Computed values

| Formula | Space group | Case | Functional | Remark | Result | experimental value |
|---|---|---|---|---|---|---|
| cubic lanthanum aluminium oxide | Pm-3m, No. 221 | uniaxial strain ∥ [111]: -1.5% | DFT (PBEsol) | - | lowest ω_opt(Γ) (< 0 if imaginary) 147.4 cm-1 | - |
| orthorhombic Sn2WTaS8 | Pmm2, No. 25 | - | PBE+D3(BJ) | - | average volume per atom 20.8 Å3/atom | - |
| orthorhombic Ta2LiRbO6 | Amm2, No. 38 | - | MACE-MPA-0 (machine-learned potential) | - | formation enthalpy -2.75 eV/atom | - |
| rhombohedral Al8AsP3Sb4 | R3m, No. 160 | - | SevenNet-0 (machine-learned potential) | - | average volume per atom 25.2 Å3/atom | - |
| rhombohedral HfSiC2 | R3m, No. 160 | - | TPSS | doubtful | conduction-band effective mass 0.46 m_e | - |
| hexagonal Pd4GeGa | P-6m2, No. 187 | - | vdW-DF-C09 | - | DOS near E_F (about ±0.2 eV) 0.422 states/eV per atom | - |
| rhombohedral AuAgSSe | R3m, No. 160 | - | LAK | doubtful: it includes the strain energy of another functional's geometry | formation enthalpy 0.08 eV/atom | - |
| monoclinic InSb3Se2Te4 | Cm, No. 8 | - | DFT (PBEsol) | - | average volume per atom 29.7 Å3/atom | - |
| Ge3Si5C4 | P3m1 | at 3 GPa | DFT (PBE) | doubtful: the k-mesh, or the interpolation on it, may be too coarse | length of lattice vector a 3.396 angstrom; length of lattice vector c 17.42 angstrom; calculated density 3.878 g cm⁻³; mean distance to the closest neighbouring atom 1.997 angstrom; shortest Si–neighbor distance in the first coordination shell 1.871 angstrom; longest Si–neighbour distance in the first coordination sphere 2.348 angstrom | - |
| α-Ga2O3 | R-3c | +2.4% biaxial strain in the (0001) plane | PET-OMat-S (machine-learned potential) | - | average volume per atom 10.4 Å3/atom | unstrained Ga2O3 (C2/m): volume = 10.44 Å³/atom (273 K, diffraction) |
| beta-NaFeO2-type lithium indium disulfide | - | - | PBE+D3(BJ) | - | calculated band gap E_g 2.23 eV | band gap = 3.56 eV (298 K) |
| cubic dirubidium sulfide | - | at 1 gigapascals | DFT (r2SCAN) | - | average volume per atom 37.0 Å3/atom | Rb2S (Fm-3m) at ambient pressure: volume = 37.31 Å³/atom (diffraction) |
| SiGe | Cm | +4.5% shear strain between [010] and [001] | DFT (PBE) | - | E_strain 6.937 meV atom⁻¹; shear stress τ 2.228 GPa | - |
| rhombohedral NiCu | R-3m, No. 166 | using the PdNi cell parameters | DFT (LDA) | - | magnetic moment per atom 0.04 μB per atom | - |
| tetragonal AlGaNi6 | P4/mmm, No. 123 | at 1.5 gigapascals | MACE-MPA-0 (machine-learned potential) | - | average volume per atom 11.3 Å3/atom | - |
| AuInTe2 | R-3m | - | DFT (PBEsol) | - | average volume per atom 25.8 Å3/atom | - |
| zinc-blende GaSb | F-43m | - | DFT (PBE) | - | average volume per atom 30.0 Å3/atom | - |
| rhombohedral NbTaCN | R3m, No. 160 | - | DFT (PBEsol) | - | average volume per atom 10.8 Å3/atom | - |
| monoclinic SbTaS4 | Cm, No. 8 | at 3 gigapascals | PBE+D3(BJ) | - | DOS near E_F (about ±0.2 eV) 0.251 states/eV per atom | - |
| orthorhombic MnCuAs | Pmm2, No. 25 | (001) in-plane biaxial strain of +1% | DFT (PBEsol) | - | average volume per atom 13.9 Å3/atom | - |
| hexagonal SiSn | P63mc, No. 186 | - | GW (G0W0 from PBE) | - | calculated band gap E_g 0.48 eV | - |
| Cu3Au-type Rh3Hf | - | (001) in-plane biaxial strain of -1.2% | AM05 | - | average volume per atom 14.4 Å3/atom | unstrained Rh3Hf (Pm-3m): volume = 14.96 Å³/atom (diffraction) |
| monoclinic CuCoFe2 | P2/m, No. 10 | (001) in-plane biaxial strain of +3.6%, no out-of-plane cell relaxation | DFT (PBE) | - | magnetic moment per atom 1.75 μB per atom | - |
| Zr2PdNi | P4/mmm | - | DFT (PBE) | - | formation enthalpy -0.47 eV/atom | - |
| Pb2SiSe4 | P21/c | - | DFT (PBEsol) | - | length of lattice vector a 8.461 angstrom; unit-cell parameter b 7.137 angstrom; length of lattice vector c 13.59 angstrom; calculated density 6.453 g cm⁻³; mean distance to the closest neighbouring atom 2.469 angstrom; conventional unit-cell parameter β 107.9 deg | a = 8.567, b = 7.074, c = 13.616 Å (diffraction, on the paper's own axes) |
| rhombohedral CrTiCN | R3m, No. 160 | - | SevenNet-l3i5 (machine-learned potential) | not the ground state | c11 174.2 GPa; c12 486.2 GPa; c13 180.3 GPa; c33 376.7 GPa; c44 -536.1 GPa | - |
| hexagonal zinc telluride | P63mc, No. 186 | (0001) in-plane biaxial strain of +0.5% | Stillinger-Weber (force field) | - | E_strain 0.379 meV atom⁻¹; average in-plane stress (tensile positive) 0.431 GPa | - |
| tetragonal Ga2YLaO6 | P4/mmm, No. 123 | at 3 gigapascals | rSCAN | - | calculated band gap E_g 3.52 eV | - |
| tetragonal FeCdK2F6 | P4/mmm, No. 123 | - | DFT (r2SCAN) | - | magnetic moment per atom 0.00 μB per atom | - |
| Zr4Co7Ge6 | Im-3m | +3.6% biaxial strain in the (111) plane | PW91 | - | DOS near E_F (about ±0.4 eV) 0.628 states/eV per atom | - |
| orthorhombic W2SnTaS8 | Pmm2, No. 25 | - | DFT (LDA) | doubtful: it includes the strain energy of another functional's geometry | formation enthalpy -0.75 eV/atom | - |
| BaZrGa6 | P4/mmm | - | DFT (PBE) | - | DOS near E_F (about ±0.2 eV) 0.499 states/eV per atom | - |